- Mg2Si (Fm-3m), +1% biaxial strain in the (111) plane: DFT-PBEsol V/N 21.4 Å^3/atom [experiment: unstrained Mg2Si (Fm-3m): volume = 21.34 Å³/atom (diffraction)]